First-principles data

Compound  Space group  System  Functional  Remark  Result  measured
zinc-blende GaP  -  -  GGA-PBE  -  cell length a 5.504 Å; ρ_calc 4.012 g/cm³; mean nearest-neighbour (NN) spacing 2.383 Å; minimum pair distance r_min around Ga sites 2.383 Å  a = 5.451 Å (zincblende, 300 K), density = 4.1 g/cm³ (cubic, 293 K)
w-BN  -  -1% [11-20] uniaxial strain  GGA-PBEsol  -  cell length a 2.539 Å; lattice constant c 4.207 Å; ρ_calc 3.529 g/cm³; mean nearest-neighbour (NN) spacing 1.552 Å; smallest first-neighbour distance of nitrogen 1.552 Å; longest center-to-vertex distance in the N coordination polyhedron 1.575 Å  unstrained BN (wurtzite, P63mc): a = 2.55 Å (300 K), density = 3.49 g/cm³ (296 K)
tetragonal intermetallic IrMn  P4/mmm  (001)-plane biaxial strain: -1.2%  GGA-PBEsol  -  cell length a 2.632 Å; lattice constant c 3.608 Å; ρ_calc 16.42 g/cm³; mean nearest-neighbour (NN) spacing 2.592 Å; smallest first-neighbour distance of iridium 2.592 Å; longest center-to-vertex distance in the Ir coordination polyhedron 2.632 Å  unstrained IrMn (P4/mmm): a = 2.726, c = 3.643 Å (diffraction)
post-perovskite CaO3Pt  -  at 4 GPa  GGA-PBE  -  cell length a 3.157 Å; b 9.870 Å; lattice constant c 7.367 Å; ρ_calc 8.194 g/cm³; mean nearest-neighbour (NN) spacing 2.087 Å; mean bond length between the Ca site and its 2 nearest neighbours 2.275 Å  CaO3Pt (Cmcm): a = 3.126, b = 9.92, c = 7.351 Å (on the paper's own axes)
CuPt-ordered AsIn2Sb  -  -  GGA-PBEsol  -  cell length a 4.460 Å; lattice constant c 21.88 Å; ρ_calc 5.633 g/cm³; mean nearest-neighbour (NN) spacing 2.686 Å  -
orthorhombic lutetium tantalum niobium oxide (Lu2TaNbO8)  C222  at 3 GPa  GGA-PBE  -  cell length a 5.615 Å; b 10.61 Å; lattice constant c 5.615 Å; ρ_calc 7.465 g/cm³; mean nearest-neighbour (NN) spacing 2.001 Å; mean bond length between the Lu site and its 4 nearest neighbours 2.100 Å  -
GaAlNP  P3m1  -  GGA-PBEsol  -  cell length a 3.499 Å; lattice constant c 5.817 Å; ρ_calc 3.815 g/cm³; mean nearest-neighbour (NN) spacing 2.034 Å  -
NaLiTe2  P63/mmc  -1.5% biaxial strain in the (0001) plane  GGA-PBEsol  -  cell length a 4.704 Å; lattice constant c 11.15 Å; ρ_calc 4.434 g/cm³; mean nearest-neighbour (NN) spacing 2.977 Å; smallest first-neighbour distance of lithium 3.027 Å; longest center-to-vertex distance in the Li coordination polyhedron 3.027 Å  -
antiperovskite BInSc3  Pm-3m  at 3 GPa  r²SCAN  -  cell length a 4.634 Å; ρ_calc 4.346 g/cm³; mean nearest-neighbour (NN) spacing 2.509 Å; smallest first-neighbour distance of boron 2.317 Å; longest center-to-vertex distance in the B coordination polyhedron 2.317 Å; volume change -3.360 %  BInSc3 (Pm-3m) at ambient pressure: a = 4.56 Å (diffraction)
rhombohedral titanium niobium vanadium nitride (Ti2NbVN4)  R3m  (10-10)-plane biaxial strain: +3%  GGA-PBEsol  -  cell length a 2.951 Å; lattice constant c 30.22 Å; ρ_calc 6.303 g/cm³; mean nearest-neighbour (NN) spacing 2.090 Å; smallest first-neighbour distance of nitrogen 2.043 Å; longest center-to-vertex distance in the N coordination polyhedron 2.221 Å  -
monoclinic O6Te2TiZr3  Pm  -  r²SCAN  -  cell length a 6.154 Å; b 3.623 Å; lattice constant c 9.121 Å; ρ_calc 5.516 g/cm³; mean nearest-neighbour (NN) spacing 2.135 Å; β angle of the conventional unit cell 95.21 degrees  -
SrCaGaTaO6  I-4  +3.6% biaxial strain in the (001) plane  r²SCAN  -  cell length a 5.695 Å; lattice constant c 7.723 Å; ρ_calc 6.290 g/cm³; mean nearest-neighbour (NN) spacing 2.083 Å; smallest first-neighbour distance of oxygen 1.902 Å; longest center-to-vertex distance in the O coordination polyhedron 2.073 Å  -
W2SSe3  P3m1  -  PBE+D3(BJ)  -  cell length a 3.248 Å; lattice constant c 12.62 Å; ρ_calc 9.169 g/cm³; mean nearest-neighbour (NN) spacing 2.494 Å; smallest first-neighbour distance of sulfur 2.419 Å; longest center-to-vertex distance in the S coordination polyhedron 2.419 Å  -
1T-PtTe2  -  +2% [0001] uniaxial strain  r²SCAN+D3(BJ)  -  cell length a 4.030 Å; lattice constant c 5.349 Å; ρ_calc 9.941 g/cm³; mean nearest-neighbour (NN) spacing 2.699 Å; smallest first-neighbour distance of platinum 2.699 Å; longest center-to-vertex distance in the Pt coordination polyhedron 2.699 Å  unstrained PtTe2 (Cd(OH)2 type, P-3m1): a = 4.026, c = 5.221 Å (293 K, X-ray powder diffraction); unstrained PtTe2 (moncheite, P-3m1): density = 10.16 g/cm³
hexagonal LiSbZn  -  at 1.5 GPa  r²SCAN  -  cell length a 4.381 Å; lattice constant c 7.095 Å; ρ_calc 5.466 g/cm³; mean nearest-neighbour (NN) spacing 2.701 Å; smallest first-neighbour distance of antimony 2.662 Å; volume change -2.686 %  LiSbZn (GaGeLi type, P63mc) at ambient pressure: a = 4.431, c = 7.157 Å (diffractometer), density = 5.222 g/cm³
rhombohedral potassium molybdenum platinum fluoride (K4MoPtF12)  R-3m  -  GGA-PBE  doubtful  cell length a 6.007 Å; lattice constant c 30.06 Å  -